Crystal & Symmetry & Case & Method & Remark & Result & measured \\
\hline
beta-V$_{2}$O$_{5}$ & - & (001) plane strained biaxially by +2.4% & HSE06+D3(BJ) & - & volume 11 Å3/atom & unstrained V2O5 (Pmmn): volume 12.80 Å³/atom (292 K, diffraction) \\
strontium ruthenium aluminum oxide (Sr$_{2}$RuAlO$_{6}$) & #225 & - & HSE12s & not the ground state & largest local magnetic moment (spin contribution) 1.864 μB & - \\
hafnium tantalum silicide (HfTaSi) & #129 & - & hybrid DFT (HSE06) & - & volume 18 Å3/atom & - \\
Mn-Pt compound Mn$_{3}$Pt$_{2}$ & #123 & +1% uniaxial deformation along [100] & DFT (r2SCAN) & not the ground state & magnetic moment per atom 2.6 μB per atom & - \\
anhydrite II (CaSO$_{4}$) & - & - & hybrid DFT (HSE06) & - & calculated E$_{gap}$ 8.1 eV & - \\
In-Zn compound InZn$_{2}$ & #12 & - & DFT (PBEsol) & - & volume 18 Å3/atom & - \\
Ti-Zn-Al compound Ti$_{2}$ZnAl$_{3}$ & #65 & - & DFT (PBEsol) & - & polycrystalline longitudinal sound velocity 7.163 km/s; polycrystalline transverse sound velocity 4.330 km/s; Debye characteristic temperature from elastic data 574.4 K & - \\
monoclinic TaGaOCl4 & C2 & - & optB88-vdW & - & volume 22 Å3/atom & - \\
La-Au-Sn compound LaAu$_{2}$Sn$_{2}$ & #139 & lattice parameters set to LaAu$_{2}$Ge$_{2}$ values & MS0 & - & DOS within ~0.2 eV of E$_{F}$ 0.270 states/eV per atom & - \\
trigonal LiInRuH6 & P312 & - & WC & - & calculated E$_{g}$^dir 1.903 eV & - \\
GeSi$_{2}$ & #74 & - & Tersoff (force field) & - & volume 21 Å3/atom & - \\
Cu-Ag compound CuAg & #59 & - & PET-OMAD-S (machine-learned potential) & - & Hill-averaged shear modulus G$_{H}$ 36.02 GPa; Hill-averaged Young's modulus 99.06 GPa; polycrystalline Poisson's ratio ν (Hill average) 0.375; polycrystalline longitudinal sound velocity 4.236 km/s; polycrystalline transverse sound velocity 1.893 km/s; Debye characteristic temperature from elastic data 262.8 K & - \\
Ta-V-Al compound TaVAl$_{2}$ & #123 & - & DFT (PBEsol) & - & heat of formation -0.2 eV per atom & - \\
Sr-Li compound SrLi & #123 & - & PET-OMAD-S (machine-learned potential) & - & bulk elastic modulus 12 GPa & - \\
Pd-Ni-Ga compound PdNi$_{2}$Ga & #123 & (110) plane strained biaxially by +0.8% & MS-PBEl & - & volume 12 Å3/atom & - \\
La2Al2Se & C2/m & - & DFT (r2SCAN) & - & volume 27 Å3/atom & - \\